Simulation summary

## ScInN2(11-20) surface (space group R-3m, No. 166), 9.8-Å-thick slab
PBEsol results
electron affinity (EA): 3.81 eV

## aluminium nitride (AlN), (10-10) surface plane, 10.8-Å-thick slab
HSE06@PBE results
electron affinity (EA): 2.64 eV
experiment: AlN (wurtzite, P63mc): electron affinity 1.9 eV (298 K)

## elpasolite cesium sodium indium chloride(110) surface, 14.8-Å-thick slab
PBE results
electron affinity (EA): 3.93 eV

## PbZnS2(010) surface (space group Cm, No. 8), 7.6-Å-thick slab
PBE0@PBE results
remark: doubtful: the cells may differ in a second way, such as a distortion that only some of them made, so their differences needn't come from the stated change
electron affinity (EA): 2.60 eV

## tungsten telluride (WTe2), ultrathin sheet
LDA results
electron affinity (EA): 3.92 eV

## Hg4ZnTe5(100) surface (space group I-4m2, No. 119), 9.3-Å-thick slab
LDA results
electron affinity (EA): 4.43 eV

## Hf2Se3S (space group Cm, No. 8), ultrathin sheet, number of layers: 3
r2SCAN+rVV10 results
remark: doubtful
electron affinity (EA): 5.11 eV

## BN (space group P-6m2), sheet, 4 layers
HSE06@PBE results
remark: doubtful
electron affinity (EA): 1.00 eV
experiment: BN (cubic, F-43m): electron affinity -0.3 eV

## LiScTe4(001) surface (space group P21/c, No. 14), 7.0-Å-thick slab
PBE results
electron affinity (EA): 4.19 eV

## rhombohedral GeSe (space group R3m), sheet, 2 layers
HSE06@PBE results
remark: doubtful
electron affinity (EA): 3.25 eV
experiment: GeSe (Pnma): electron affinity 4.27 eV (ionisation energy less the band gap)

## MgSn2O3(010) surface (space group P21/m, No. 11), 6.0-Å-thick slab
PBE results
electron affinity (EA): 3.07 eV

## In3PAs2(11-20) surface (space group P3m1, No. 156), 8.5-Å-thick slab
HSE06 results
electron affinity (EA): 3.72 eV

## Ga2CO (space group R3m), (11-20) surface, 8.2 Å film
r2SCAN results
electron affinity (EA): 4.51 eV

## lithium nitride hydride (Li4NH), thin film exposing the (001) face, slab thickness of about 10 Å
PBEsol results
electron affinity (EA): 1.42 eV

## Al3BAs4(11-20) surface (space group R3m, No. 160), 5.8-Å-thick slab
PBE results
electron affinity (EA): 4.48 eV

## tetragonal YOCl (space group P4/nmm), (100) surface, 9.8 Å film
PBEsol results
electron affinity (EA): 1.22 eV

## In2O2ClBr (space group Pmm2, No. 25), ultrathin sheet, number of layers: 2
LDA results
remark: doubtful
electron affinity (EA): 5.29 eV

## Sn2S3Se (space group Cm, No. 8), ultrathin sheet, number of layers: 2
PBE+D3(BJ) results
remark: doubtful
electron affinity (EA): 5.12 eV

## CdZn4Se5 (space group R3m), (11-20) surface, 8.2 Å film
r2SCAN results
electron affinity (EA): 3.90 eV

## lithium hexafluoroplatinate(IV) (Li2PtF6) (space group P42/mnm, No. 136), (001) surface plane, 4.6-Å-thick slab
LDA results
electron affinity (EA): 4.37 eV

## Ga2PSb(100) surface (space group Pmn21, No. 31), 8.3-Å-thick slab
HSE06 results
electron affinity (EA): 3.60 eV

## Li2AgP (space group P63/mmc), (0001) surface, 3.8 Å film
PBEsol results
electron affinity (EA): 1.51 eV

## chalcostibite copper antimony disulphide(100) surface (space group Pnma, No. 62), 9.0-Å-thick slab
PBE results
electron affinity (EA): 4.74 eV
experiment: CuSbS2 (Pnma): electron affinity 3.43 eV (XPS)

## In2Te5 (space group I4/m), (100) surface, 12.0 Å film
PBE results
electron affinity (EA): 4.35 eV